Calculated properties

When Fe4Ir (I4/m, tetragonal) is calculated with r2SCAN, the ΔE_f is -0.1 eV/atom.
When La2Mo3O12 (lanthanum(III) molybdate) (C2/c, monoclinic) is calculated with HSE06, the calculated energy band gap is 5.1 eV. Measurements on it find a band gap of 3.6 eV (crystalline La2Mo3O12 with isolated MoO4 tetrahedra, powder, diffuse reflectance).
We ran HSE06 with independent particles, at 589 nm on pyroxene-type BiGaO3 (wavelength: 589) and found that its HSE06 refractive index at 589 nm (for photon energies below the direct gap) is 2.14 and its HSE06 birefringence at 589 nm (if below the direct band gap) is 0.090.
We ran r2SCAN, at 0 K, by one route on NaCaYWO6 (P21) and found that its spontaneous electric polarisation (P_s) is 22.8 μC/cm².